Calculated properties

- MnAg₇O₂ (C2/m, #12): r²SCAN cell volume per atom 15.3 A^3/atom
- RbNi2P2 (Cmcm): r²SCAN+rVV10 cell volume per atom 19.5 A^3/atom
- CrVO4-type gallium phosphate: r²SCAN0 cell volume per atom 10.1 A^3/atom; vs expt.: GaPO4 (P3121): volume 12.74 Å³/atom (293 K, diffraction)
- Sr2MnP2 (Ibam): r²SCAN cell volume per atom 25.3 A^3/atom